Computed values

Calculations on EuBe₃O₄ [P-62c] with r2SCAN (remark: the magnetic order is undecided) yield a largest atomic moment of 6.77 μB, a magnetisation of 1.01 T and a lead of parallel spins over the best other order of 1 meV per magnetic atom.

Calculations on Bi₄CrWO₁₂ [C2] with r2SCAN+U yield a shear modulus of 37 GPa and a Young's modulus of 93 GPa.

With r2SCAN+rVV10, we obtain for the (110) surface of Ag2ZnSiS4 [I-4] a surface energy of 0.7 J/m².

With r2SCAN, we obtain for CsNi₂₀N₄ [P4/mmm] a volume of 13 Å³ per atom.

Calculations on Sr₄Ag₃As₃I₂ [R3m] with PBEsol (remark: without spin-orbit coupling) yield a calculated band gap of 0.1 eV.

Calculations on SrMnO₃ [R-3m] with r2SCAN+U yield a magnetic moment of 0.0 μB per atom.

With r2SCAN+U, we obtain for Ba₂CoO₄ [P2₁/c] a largest atomic moment of 2.94 μB, a magnetisation of 0.00 T and a lead of parallel spins over the best other order of -9 meV per magnetic atom. Experiment gives it an ordered moment of 2.69 μB (for Co, at 5 K, by neutron diffraction, on a single crystal).

Calculations on SrZn12 [Fm-3c] with r2SCAN, harmonic yield a lowest optical phonon at Γ (negative if imaginary) by r2SCAN of 74 cm⁻¹, a highest phonon at Γ without the LO shift by r2SCAN of 238 cm⁻¹, a lowest phonon among the waves that double the cell (negative if imaginary) by r2SCAN of 57 cm⁻¹, a most imaginary phonon (negative, or 0 if there is none) by r2SCAN of 0 cm⁻¹, a top of the phonon spectrum by r2SCAN of 238 cm⁻¹ and a mean phonon frequency by r2SCAN of 139 cm⁻¹.

Calculations on Ti₁₅SiO₃₂ [I-4m2] with r2SCAN+U yield a magnetic moment of 0.0 μB per atom.

Calculations on Zr3InN [Cmcm] with r2SCAN+rVV10 yield a magnetic moment of 0.0 μB per atom.

Calculations on the (110) face of LaCoSi [P2₁3] (NSP calculation) with r2SCAN yield a surface energy of 1.3 J/m².

With r2SCAN, we obtain for Ba₅Sn₄O₁₃ [P4/mmm] a volume of 15 Å³ per atom.